hcp tantalum metal | AM05 | volume: 18.1 Å³ per atom; vs experimental value: Ta (P-421m): volume = 18.34 Å³/atom (diffraction)
monoclinic Sn5Ge5Si6 [Cm], biaxially strained by +0.75% in the (001) plane | PET-OMat-S (machine-learned potential) | volume: 26.3 Å³ per atom
trigonal HgLiB2Si2 [P-3m1], at p = 3 GPa | DFT-LDA | near-Fermi-level density of states (DOS, window half-width ≈ 0.2 eV): 0.243 states/eV per atom
tetragonal Al8Fe4Y [I4/mmm], biaxially strained by +0.8% in the (001) plane | DFT (PBEsol) | near-Fermi-level density of states (DOS, window half-width ≈ 0.4 eV): 0.570 states/eV per atom | degree of spin polarisation around EF: -28.16 % | highest spin moment of any atom: 1.404 Bohr magnetons | strain energy per atom: 1.657 meV atom⁻¹ | average in-plane stress (tensile positive): 2.413 GPa
rhombohedral GeSi3 [R3m] | DFT (PBE) (remark: without LO-TO splitting) | ω_max(Γ): 482 1/cm; vs experimental value: Si0.75Ge0.25 (diamond-type random alloy, Fd-3m): highest zone-centre phonon = 502 cm⁻¹ (film, 300 K, Raman scattering)
hexagonal MoWS2Se2 [P-6m2] | PBE+D3(BJ) (remark: without LO-TO splitting) | ω_max(Γ): 455 1/cm
NbTaSi4 [Pmma] | r2SCAN meta-GGA | near-Fermi-level density of states (DOS, window half-width ≈ 0.4 eV): 0.351 states/eV per atom
tetragonal LuSi2NbO8 [I-4m2] | RPBE | hole effective mass mh* harmonically averaged over directions: 3.575 m₀
hexagonal AlBi2ScO6 [P-6m2] | r2SCAN meta-GGA | ΘD (elastic): 366.7 K
cubic Al2RhRu [Fm-3m], same cell size and shape as RuCoAl2 | DFT (PBEsol) | bulk modulus K: 288 GPa
rhombohedral MoWS4 [R3m], +3% [1-100] uniaxial strain, lateral dimensions fixed | PBE+D3(BJ) | electron band mass: 0.64 m₀
tetragonal MoHfC2 [P4/mmm] | PET-MAD-S 1.6 (machine-learned potential) | volume: 11.2 Å³ per atom
orthorhombic Cu3Pt3Co [Imm2], biaxially strained by +0.75% in the (001) plane | DFT (PBEsol) | magnetization M: 0.31 Bohr magnetons per atom
trigonal MgBrI [P3m1], uniaxial [11-20] strain of -0.8% | HSE06@PBE | calculated Eg (direct): 4.150 eV
orthorhombic RuHfSi2 [Pmma] | DFT (PBE) | calculated Eg: 0.00 eV
NiCo2S4 [Fd-3m], +1.5% uniaxial strain along [001] | PET-OMat-S (machine-learned potential) | strain energy per atom: 1.372 meV atom⁻¹ | uniaxial stress (+ tensile, − compressive): 2.058 GPa
cubic CdCu2Zr [Fm-3m] | MACE-MPA-0 (machine-learned potential) | Hill shear modulus: 50.45 GPa | isotropic Young's modulus in the Voigt–Reuss–Hill (VRH) scheme: 131.7 GPa | C11: 150.3 GPa | C12: 94.12 GPa | C44: 74.65 GPa | νH: 0.305
cubic SnSc3N [Pm-3m] | DFT (PBE) (remark: without LO-TO splitting) | ω_max(Γ): 465 1/cm
hexagonal Co6MoW [P-6m2] | DFT (PBEsol) | volume: 11.2 Å³ per atom
tetragonal ZrHf2Sr3O9 [P4/mmm] | MACE-MPA-0 (machine-learned potential) | formation energy per atom: -3.46 eV atom⁻¹
orthorhombic Hg3Pb2S4Se [Imm2] | DFT (PBEsol) | volume: 29.5 Å³ per atom
tetragonal Co2TiZrAs2 [P-4m2] | DFT (PBEsol) | ΘD (elastic): 473.0 K
tetragonal Rh2WTi [P4/mmm], biaxially strained by -0.8% in the (001) plane | DFT (PBEsol) | unit cell dimension a: 2.760 Å | length of lattice vector c: 7.513 Å | mass density: 12.70 g/cm^3 | mean nearest-neighbour distance: 2.706 Å | minimum first-shell distance around Ti: 2.703 Å | first-shell Ti bond distance (max.): 2.760 Å
alpha-lithia | DFT (PBE) | electron band mass: 0.52 m₀
rhombohedral Ga4TeSe2S [R3m] | DFT-LDA | bulk modulus K: 32 GPa
orthorhombic GeSi3O8 [Immm], +4.5% shear, axes [010] and [001] | AM05 | hole effective mass mh* harmonically averaged over directions: 1.380 m₀
ScGaAl2N4 [Pm], +1.5% biaxial strain in the (010) plane | revPBE | electron band mass: 0.31 m₀
hexagonal WFe2 [P6_3/mmc] | DFT (PBEsol) (remark: doubtful) | magnetization M: 0.39 Bohr magnetons per atom
zinc-blende aluminium arsenide, biaxially strained by -2% in the (001) plane | DFT (PBE) | mass density: 3.673 g/cm^3 | mean nearest-neighbour distance: 2.465 Å | minimum first-shell distance around Al: 2.465 Å | first-shell Al bond distance (max.): 2.465 Å | lattice strain Δd/d0 of the (001) planes: 1.854 %; vs experimental value: unstrained AlAs (zincblende, F-43m): density = 3.76 g/cm³
hexagonal Co3Ti3GeSi2 [P-62m] | DFT (PBE) | near-Fermi-level density of states (DOS, window half-width ≈ 0.2 eV): 0.769 states/eV per atom
rhombohedral ZnPbSSe [R3m] | DFT (PBE) | volume: 26.6 Å³ per atom
PdNi [Pmmn] | DFT (PBEsol) | magnetization M: 0.52 Bohr magnetons per atom